When CIN (R3m) at ambient pressure is measured, the highest zone-centre phonon is 2172 cm⁻¹ (78 K, Raman). We ran PET-MAD-S 1.6+D3(BJ) (machine-learned potential) on CIN in R3m (at a pressure of 1 GPa) (remark: without LO-TO splitting) and found that its highest optical phonon frequency at Γ is 2148 1/cm.
When ZnSc2InN in P4/mmm is calculated with r²SCAN, the bulk resistivity at room temperature is 55.9 uOhm cm.
When ordered Mg₀.₅Hg₀.₅S in P4̄m2 is calculated with HSE, the calculated min. direct gap is 2.111 eV.
We ran SCAN on ordered WGe₀.₅Si₁.₅ in P4/mmm and found that its ΔEf is -0.17 eV atom⁻¹.
When SrPdAl₃ in I4mm ([001]–[110] shear strain: +3.38%) is calculated with HSE, the density of states within about 0.2 eV of the Fermi energy is 0.354 states/eV per atom, the E(ε) − E(0) is 2.149 meV atom⁻¹ and the τ is 1.185 GPa.
When Ga2NSb in Pmc21 (at 8 GPa) is calculated with GGA-PBEsol, the lowest zone-center optical phonon frequency (negative if imaginary) is 17.17 1/cm.
We ran GGA-PBEsol on PbCd₂SeTe₂ in Cm (remark: without LO-TO splitting) and found that its highest optical phonon frequency at Γ is 180 1/cm.
We ran GGA-PBEsol on CsZnI₃ in Cmc2₁ and found that its hole effective mass (harmonic mean over directions) is 0.722 m0, its G_Hill is 3.56 GPa, its modulus of elasticity (Hill average) is 9.20 GPa, its νH is 0.291 and its longitudinal wave velocity of the polycrystalline aggregate is 1.628 km/s.
We ran GGA-PBEsol on TiTa₂W₃ in Amm2 and found that its ΔEf is -0.05 eV atom⁻¹.
We ran r²SCAN on Mg2SnGeS6 in R3 and found that its calculated bandgap energy is 1.51 eV.
When GaAl₂BP₄ in Pmm2 is calculated with r²SCAN, the lattice parameter a is 3.673 Å, the b-axis lattice constant is 7.405 Å, the unit-cell parameter c is 5.302 Å, the mass density is 2.975 g/cm³, the average nearest-neighbor distance is 2.182 Å and the shortest center-to-vertex distance in the P coordination polyhedron is 2.007 Å.
When NbW₄Mo in C2/m (at a pressure of 6 GPa) is calculated with LAK, the density of states within about 0.2 eV of the Fermi energy is 0.344 states/eV per atom.
When BaPdAgZn in R3m is calculated with r²SCAN, the volume per atom is 24.8 A^3/atom.
We ran DFT-LDA on LaPtIn₃ in Fmm2 and found that its calculated bandgap energy is 0.00 eV.
When Cd₂ZnSeTe₂ in I4̄m2 ([001]–[100] shear strain: +3.6%) is calculated with r²SCAN, the E(ε) − E(0) is 2.983 meV atom⁻¹ and the τ is 0.862 GPa.
When HfPt₈ in I4/mmm is calculated with r²SCAN+SOC, the volume per atom is 15.6 A^3/atom.
We ran r²SCAN+rVV10 on ZnCd₅O₆ in P31m and found that its volume per atom is 15.2 A^3/atom.
Experimentally, unstrained BaO (Fm-3m) has a highest zone-centre phonon of 146 cm⁻¹ (infrared TO mode). We ran MACE-MPA-0 (machine-learned potential) on NiAs-type BaO in P6₃/mmc (biaxially strained by -1% in the (112̄0) plane) (remark: without LO-TO splitting) and found that its highest optical phonon frequency at Γ is 376 1/cm.
We ran HSE on BaAu₂PbTe₄ in I222 (at the lattice parameters of BaAu₂GeTe₄) and found that its density of states within about 0.2 eV of the Fermi energy is 0.041 states/eV per atom.
When ordered In₀.₂₅Ga₀.₇₅As in Pmm2 (ε_biax = +1% in the (010) plane, all other strains zero) is calculated with vdW-DF3-opt2, the E(ε) − E(0) is 2.168 meV atom⁻¹ and the avg. in-plane stress (+ = tension) is 1.399 GPa.
We ran DFT-LDA on ordered Mg₀.₂₅Cd₀.₇₅S in P4̄3m and found that its calculated min. direct gap is 1.502 eV.
We ran r²SCAN on ScAlN2 in Cmmm and found that its calculated bandgap energy is 2.88 eV.
We ran PET-OMat-S (machine-learned potential) on Ag2LaInSi in I4mm and found that its volume per atom is 22.4 A^3/atom.
We ran PBEsol+DMFT on Mo₂IrSi₃ in P4/mmm (biaxially strained by +2% in the (110) plane) and found that its largest screened d-shell local moment in the paramagnetic phase is 0.130 μ_B, its max. d-shell μ_inst is 1.736 μ_B and its quasiparticle mass enhancement is 1.115.
When NaPN₂ in Fd3̄m is calculated with HSE, the calculated min. direct gap is 1.623 eV.
When Cs₂CaCd₂S₄ in C2/m is calculated with GGA-PBEsol, the polycrystalline shear wave velocity is 1.948 km/s and the Debye temperature from elastic constants is 212.4 K.
We ran GFN1-xTB (tight binding) on Ga₂AlAs₃ in I4̄m2 (at a pressure of 1.5 GPa) and found that its volume per atom is 22.7 A^3/atom.
When InGa₃As₃N in Pm is calculated with r²SCAN+rVV10, the ΔEf is -0.34 eV atom⁻¹.
We ran SevenNet-l3i5 (machine-learned potential) on CsBiF₄ in P4/mmm and found that its bulk modulus K is 54 GPa.
When V2GeSn in Pmm2 is calculated with rev-vdW-DF2, the ΔEf is 0.15 eV atom⁻¹.
We ran SCAN+rVV10 on ZrSc2Fe3Pt6 in C2/m (remark: doubtful: it includes the strain energy of another functional's geometry) and found that its ΔEf is -0.98 eV atom⁻¹.
When MgCdZn2Se4 in P-42m is calculated with PET-MAD-S 1.6+D3(BJ) (machine-learned potential), the lowest zone-center optical phonon frequency (negative if imaginary) is 54.88 1/cm, the isotropic average of the lattice thermal conductivity tensor at 300 K is 8.704 W/(m K), the lattice thermal conductivity κ⊥ (normal to c) at 300 K is 8.705 W/(m K), the c-axis phonon thermal conductivity κph at T = 300 K is 8.701 W/(m K) and the average κL at 300 K (isotopically pure) is 9.052 W/(m K).